- rock-salt NaBr [Fm-3m], -1% uniaxial strain along [001]: GGA-PBEsol strain energy Es 0.573 meV per atom, tension-positive uniaxial stress -0.468 GPa
- zinc-blende CdS, (111) in-plane biaxial strain of -1.5%: GGA-PBEsol bulk elastic modulus 66 GPa; vs measured: unstrained CdS (hexagonal, P63mc): bulk modulus 59 GPa (293 K, polycrystal average from single-crystal data)
- face-centered cubic Li: r²SCAN density of states within about 0.2 eV of the Fermi energy 0.457 states/eV per atom, avg. Fermi velocity vF 8.793 10⁵ m/s, polycrystalline shear modulus in the Voigt-Reuss-Hill approximation 5.40 GPa, E_VRH 14.25 GPa, elastic stiffness constant C11 15.45 GPa, elastic stiffness constant C12 11.88 GPa; vs measured: Li (Im-3m): shear modulus 4 GPa (298 K, Hill average of elastic constants measured by nanoindentation); Li (bcc, Im-3m): Young's modulus 11.5 GPa
- scheelite-type PbWO4: vdW-DF2 cell volume per atom 16.6 Å³ per atom; vs measured: volume 15.28 Å³/atom (diffraction)
- beta′-AgCd: r²SCAN density of states within about 0.2 eV of the Fermi energy 0.241 states/eV per atom, avg. Fermi velocity vF 16.16 10⁵ m/s, polycrystalline shear modulus in the Voigt-Reuss-Hill approximation 18.59 GPa, E_VRH 52.10 GPa, elastic stiffness constant C11 90.64 GPa, elastic stiffness constant C12 86.25 GPa
- CoTe [P6_3/mmc, hexagonal]: PET-OMat-S (machine-learned potential) lowest optical phonon frequency at Γ (imaginary shown as negative) 94.37 1/cm
- CdSnSeTe [P3m1, trigonal]: DFT-LDA density of states within about 0.2 eV of the Fermi energy 0.066 states/eV per atom
- BaAlSi [P-6m2], on the lattice of BaAlGe: GGA-PBEsol bulk elastic modulus 47 GPa
- rock-salt HfN [Fm-3m], +3% biaxial strain in the (001) plane: r²SCAN in-plane ρ0 × λ (⊥ c) 7.047 10⁻¹⁶ Ω m², ρλ product along [001] 6.438 10⁻¹⁶ Ω m², strain energy Es 39.00 meV per atom, direction-averaged in-plane stress σip (positive for tension) 16.81 GPa
- TiNb2Ru3 [P4/mmm]: r²SCAN ρ_calc 9.719 g/cc, nearest-neighbor distance averaged over all atoms 2.693 Å, cell parameter a 3.070 Å, c 9.733 Å, average nearest-neighbor distance at the 14-coordinate Nb site 2.912 Å
- HfNbC2 [R-3m, rhombohedral]: SevenNet-0 (machine-learned potential) cell volume per atom 11.9 Å³ per atom
- InGaN2 [R-3m, rhombohedral], (0001) in-plane biaxial strain of -1%: PBE+D3 cell volume per atom 11.0 Å³ per atom
- chalcopyrite-ordered GaInAs2: GGA-PBEsol ρ_calc 5.489 g/cc, nearest-neighbor distance averaged over all atoms 2.503 Å, cell parameter a 5.885 Å, c 11.68 Å, average nearest-neighbor distance at the 4-coordinate In site 2.629 Å
- TiSiC2 [R3m, rhombohedral]: PET-OMat-S (machine-learned potential) lowest optical phonon frequency at Γ (imaginary shown as negative) 151.8 1/cm
- CaC2-I [I4/mmm, tetragonal]: GGA-PBEsol elastic stiffness constant C11 103.8 GPa, elastic stiffness constant C12 31.74 GPa, elastic stiffness constant C13 17.07 GPa, elastic stiffness constant C33 246.5 GPa, elastic stiffness constant C44 -1.96 GPa
- ScInN2 [P4/mmm, tetragonal], (001) in-plane biaxial strain of -1%: GGA-PBEsol (remark: doubtful) mean electronic dielectric constant ε∞ 10.62, directionally averaged lattice thermal conductivity κL at 300 K 17.20 W/m·K, lattice thermal conductivity perpendicular to the c axis at 300 K 19.11 W/m·K, c-axis lattice thermal conductivity at 300 K 13.38 W/m·K, orientation-averaged phonon thermal conductivity at 300 K for isotopically pure material 17.22 W/m·K, directionally averaged long-wavelength refractive index 3.259
- φ-AgIn2 [I4/mcm, tetragonal]: GGA-PBE density of states within about 0.2 eV of the Fermi energy 0.418 states/eV per atom
- ScTiN2 [P4/nmm, tetragonal], 2/2 superlattice: GGA-PBE density of states within about 0.4 eV of the Fermi energy 0.283 states/eV per atom
- Na3As-type Li3P, (0001) in-plane biaxial strain of -2%: PBEsol+D3 (remark: without LO-TO splitting) highest Γ-point phonon frequency 540 1/cm
- Pt2CuAl [P4/mmm]: EAM (force field) (remark: doubtful: it relaxed to a cell whose proportions differ from the given one's by over 8%) cell volume per atom 14.0 Å³ per atom
- AlBPSb [P3m1], at 12 GPa: GGA-PBEsol calculated bandgap energy 0.30 eV
- NaZnN [F-43m]: MACE-MPA-0 (machine-learned potential) (remark: doubtful: the cell is unstable against strain in DFT) elastic stiffness constant C11 214.2 GPa, elastic stiffness constant C12 24.57 GPa, elastic stiffness constant C44 -103.2 GPa
- CaTa2O6 [P-31m, trigonal]: WC (remark: doubtful: it includes the strain energy of another functional's geometry) enthalpy of formation -3.02 eV/atom
- GaAlSb2 [P-4m2]: GGA-PBE cell volume per atom 30.0 Å³ per atom